| Compound | Space group | Functional | Result | expt. |
|---|---|---|---|---|
| Pd9In | Amm2 | DFT-PBE | ΔH$_f$ -0.2 eV/atom | Pd0.9In0.1 (alloy, Fm-3m): formation enthalpy = -22.61 kJ/mol (320 K, liquid-tin solution calorimetry) |
| LiFe(PO$_4$)F | P-1, triclinic | r2SCAN+U | mass density 3.37 g cm⁻³; decomposition energy (negative if stable) -16 meV atom⁻¹ | - |
| RbTiF3 | Pm-3m | DFT-r2SCAN | ΔH$_f$ -3.1 eV/atom | - |
| CaLaON | P21/c | DFT-PBE | mass density 5.17 g cm⁻³; decomposition energy (negative if stable) 67 meV atom⁻¹; cohesive energy (E$_{coh}$) 5.69 eV/atom | - |